Computed values

1. Cs4BeSb2 (R-3m): DD-RSH-CAM+SOC calculated smallest valence-to-conduction band gap at the same k-point 2.221 eV
2. ordered Mg0.8Cd0.2O (I4/m): DD-RSH-CAM calculated smallest valence-to-conduction band gap at the same k-point 6.305 eV
3. Mg3Zn2S3Se2 (R3m): DFT-LDA calculated smallest valence-to-conduction band gap at the same k-point 1.850 eV
4. SrTlO6I (P312): CAM-B3LYP calculated smallest valence-to-conduction band gap at the same k-point 6.280 eV
5. WMoS4 (Amm2): HSE12s+SOC calculated smallest valence-to-conduction band gap at the same k-point 1.838 eV [expt.: WMoS4 (alloy, P63/mmc): smallest direct gap 1.85 eV (photoluminescence)]
6. MgPb5ZnTe7 (R3m), in the MgCd5ZnTe7 lattice: r²SCAN calculated smallest valence-to-conduction band gap at the same k-point 0.808 eV
7. ordered Mg0.5Zn0.5O (Pmmn): HSEsol calculated smallest valence-to-conduction band gap at the same k-point 4.660 eV [expt.: Mg0.5Zn0.5O (alloy, P63mc): band gap 4.5 eV (film)]
8. Na2SnTeO6 (R3), uniaxial ε_[0001] = +2%, ε⊥ = 0: DD-RSH-CAM calculated smallest valence-to-conduction band gap at the same k-point 6.619 eV
9. HfSi3C4 (Amm2), on the lattice of TiSi3C4: LC-ωPBE calculated smallest valence-to-conduction band gap at the same k-point 7.438 eV
10. As4Se5 (P2_1/m), at a pressure of 6 GPa: rVV10 calculated smallest valence-to-conduction band gap at the same k-point 0.588 eV
11. MgCd2S3 (P3m1), -1% (0001) biaxial strain: HSE calculated smallest valence-to-conduction band gap at the same k-point 2.535 eV
12. Al2CS (P-4m2), strained +2.25% in shear between [001] and [110]: DFT-LDA calculated smallest valence-to-conduction band gap at the same k-point 1.333 eV